Hf2TiSiO8 (Cmm2), -3% biaxial (001) strain at constant perpendicular cell length; hybrid DFT (HSE06); calculated minimum direct band gap 3.930 eV
SrSiTaVO8 (P3); PBEsol+U; calculated minimum direct band gap 3.248 eV
zirconium pentatelluride (Cmcm), uniaxially strained by +0.75% along [001]; revPBE0; calculated minimum direct band gap 0.528 eV; vs lab value: unstrained ZrTe5 (Cmcm): band gap = 0.04 eV (255 K, ARPES)
CBrN (Pmmn); PBEsol+D3(BJ); calculated minimum direct band gap 5.001 eV
C7H9N (Fdd2); HSE06+D3(BJ); calculated minimum direct band gap 5.266 eV
Bi3Se3O2 (I4/mmm), P = 2 GPa; vdW-DF; calculated minimum direct band gap 0.408 eV
BePb4S3Se2 (I4/mmm); HISS+SOC; calculated minimum direct band gap 1.430 eV
GaAl4BP6 (Cm), uniaxially strained by +1% along [010]; MS0; calculated minimum direct band gap 1.720 eV
Sr2Bi2O2Se3 (C2/m), at 6 GPa; DFT-PBEsol; calculated minimum direct band gap 1.016 eV
calcium squarate (I4_1/amd), uniaxially strained by +1.6% along [100]; RS-DDH; calculated minimum direct band gap 7.130 eV
C26H34N4 (P-1), P = 2 GPa; PBE0; calculated minimum direct band gap 2.916 eV
LuSbO4 (I4_1/amd); hybrid DFT (HSE06) (remark: doubtful: two programs disagree under PBEsol); calculated minimum direct band gap 4.192 eV
KSc2NbO6 (R3); hybrid DFT (HSE06); calculated minimum direct band gap 5.089 eV; median photon energy of the optical transitions 9.424 eV
HgAlInS2Te2 (C2); GW (G₀W₀@PBE); calculated minimum direct band gap 1.542 eV
C6H6N4O2 (P-1), +2% biaxial (100) strain at constant perpendicular cell length; HISS; calculated minimum direct band gap 4.735 eV
Rb3CoH6 (Fm-3m); LAK; calculated minimum direct band gap 2.794 eV